formula & symmetry & case & theory & remark & result & measured \\
\hline
cubic F3 Li1 Pb1 & #221 & - & r2SCAN & - & shear modulus 48 GPa; Young's modulus 123 GPa & - \\
Li2CdSiO4 & Pmn21 & - & LDA & - & formation energy -2.46 eV/atom & - \\
BaTe2O7 & I4/mmm & no spin & r2SCAN+rVV10 & - & density 6.70 g/cm³; cohesive energy 4.00 eV/atom; states at Fermi level 0.526 per eV per atom & - \\
hexagonal Cs1 Hg5 Pd3 & #191 & (0001) surface, another cut & r2SCAN & - & surface energy 0.41 J/m2 & - \\
α-quartz-type GaAsO4 & P3121 & - & r2SCAN & - & density 4.20 g/cm³; cohesive energy 4.45 eV/atom & density 4.2 g/cm³ (hexagonal, calculated from X-ray cell) \\
B2 ScZn & #221 & - & PBE & - & formation energy -0.38 eV/atom & formation enthalpy -83 kJ/mol (298 K, high-temperature direct synthesis calorimetry) \\
orthorhombic Cl2 Cs2 F2 Pd1 & #65 & - & r2SCAN+rVV10 & - & density 4.21 g/cm³; energy above competing phases 2 meV/atom; cohesive energy 3.54 eV/atom & - \\
TlScS2 & R-3m & - & the study of doping limits (r2SCAN+rVV10, against HSE06's band edges) & - & p-type doping limit above the valence-band top -1.21 eV; n-type doping limit below the conduction-band bottom 0.30 eV & - \\
hexagonal Mo2 Pb1 S6 Zr1 & #176 & (0001) surface, another cut & r2SCAN & may be polar & surface energy 0.41 J/m2 & - \\
orthorhombic Au1 La2 & #62 & - & r2SCAN & - & formation energy -0.63 eV/atom & - \\
orthorhombic B1 Ir1 Li1 & #70 & (011) surface & PBE & - & surface energy 1.56 J/m2 & - \\
4H polytype of SiC containing 10^20.5 Al atoms/cm³ and 10^17.2 Sn atoms/cm³ as dopants after growth at 2200 °C in a 10^−1 bar hydrogen ambient with anion share 1 & - & - & HSE06 defect energies in mass action & hydrogen from H2 or its compound with the anion, whichever gives it the lower chemical potential; in holes, at the solubility limit & log10 of the doping limit per cm³ 19.38 & - \\
tetragonal S1 Sb1 Y1 & #139 & (110) surface & r2SCAN+rVV10 & - & ionization potential 4.18 eV & - \\
tetragonal Ca1 F1 I1 & #129 & - & r2SCAN & - & magnetic moment 0.00 μB/atom & - \\
PdS6Cl2 & P21/c & - & vdW-DF3-opt2 & - & formation energy -0.20 eV/atom & - \\
trigonal C2 La2 Th1 & #164 & (0001) surface & r2SCAN+rVV10 & - & work function 3.51 eV & - \\
RbKCuP & P21/m & - & r2SCAN+rVV10 & - & magnetic moment 0.00 μB/atom & - \\
trigonal B1 Hf2 Pb2 & #164 & - & r2SCAN & - & density 11.90 g/cm³; cohesive energy 5.20 eV/atom; states at Fermi level 0.75 per eV per atom & - \\
SiO2: α-quartz with 1 Al, 1 C and 3 H added, and 2 Si removed, in charge state −1, structure dd10b0 & - & - & r2SCAN & - & energy from the start -0.33 eV & - \\
cubic Ba1 Pb3 & #221 & (221) surface & r2SCAN+rVV10 & - & surface energy 0.59 J/m2 & - \\
tetragonal Cu1 O4 Sr2 & #139 & - & r2SCAN & - & formation energy -2.02 eV/atom & - \\
orthorhombic Cl16 F16 K7 Li1 Sc8 & #42 & - & HSE06 & - & volume 22.8 Å³/atom & - \\
NaAuSn & Pnma & (111) surface & r2SCAN & - & work function 3.58 eV & - \\
orthorhombic Al4 Lu2 Ni1 Pd1 & #38 & no spin & r2SCAN & - & formation energy -0.74 eV/atom & - \\